(NH4)2BeF4 (Pnma): theory against experiment

Volume: calculated: r2SCAN+rVV10 7.54 Å³/atom | expt.: 7.80 Å³/atom (diffraction); 7.67 Å³/atom (200 K, diffraction); 7.87 Å³/atom (diffraction)